Calculated properties

Li2ZnAl2O5 [P21] / r²SCAN, of the electrons alone, at long wavelengths / refractive index: 1.706 / birefringence: 0.019
Pb₂OF₂ [P4₂/nmc] / r²SCAN, of the electrons alone, at long wavelengths / refractive index: 1.985 / birefringence: 0.047
Li₂CaMgCl₆ [C2/c] / r²SCAN, of the electrons alone, at long wavelengths / refractive index: 1.612 / birefringence: 0.025
CsGaF₄ [P4/mmm] / r²SCAN, of the electrons alone, at long wavelengths / refractive index: 1.505 / birefringence: 0.014
RbLiCrO₄ [P31c] / r²SCAN, of the electrons alone / refractive index: 1.641 / birefringence: 0.010
neodymium oxybromide (NdOBr) [P4/nmm] / r²SCAN, of the electrons alone, at long wavelengths / refractive index: 2.099 / birefringence: 0.072
Sn₃(PO₄)F₃ [R3] / r²SCAN, of the electrons alone, at long wavelengths / refractive index: 1.837 / birefringence: 0.005; vs observed: size of the birefringence = 0.027 (at 546 nm, polarizing microscope with Berek compensator)
γ-copper iodide / r²SCAN, of the electrons alone, at long wavelengths / refractive index: 2.387 / birefringence: 0.000; vs observed: refractive index = 2.437 (at 488 nm)
Cu₂AuNbSe₄ [P-42m] / r²SCAN, of the electrons alone / refractive index: 2.694 / birefringence: 0.045
RbLi₂AcF₆ [P4/mmm] / PBEsol, of the electrons alone / refractive index: 1.614 / birefringence: 0.022
KNa3Al4Si4O16 [I-4] / r²SCAN, of the electrons alone, at long wavelengths / refractive index: 1.513 / birefringence: 0.004; vs observed: KNa3Al4Si4O16 (nepheline, P63): size of the birefringence = 0.004 (at 589 nm); KNa3Al4Si4O16 (nepheline, P63): refractive index = 1.538 (at 589 nm, greatest principal value)
Be(N₃)Br [P2₁/c] / r²SCAN, of the electrons alone, at long wavelengths / refractive index: 1.722 / birefringence: 0.284
gallium(III) oxide (Ga₂O₃) [Cc] / r²SCAN, of the electrons alone, at long wavelengths / refractive index: 1.968 / birefringence: 0.031; vs observed: Ga2O3 (C2/m): refractive index = 1.84 (single crystal, at 980 nm, lower of two values)
YBiCu₂S₄ [P3m1] / r²SCAN, of the electrons alone, at long wavelengths / refractive index: 3.333 / birefringence: 0.385
beta-lithium phosphate [Pmn2₁] / r²SCAN, of the electrons alone, at long wavelengths / refractive index: 1.563 / birefringence: 0.013; vs observed: refractive index = 1.55 (at 589 nm, least principal value, optical mineralogy)
lithium sodium sulfate (NaLiSO₄) [P1] / r²SCAN, of the electrons alone, at long wavelengths / refractive index: 1.488 / birefringence: 0.009; vs observed: NaLiSO4 (trigonal 3m, P31c): refractive index = 1.49 (in the basal plane)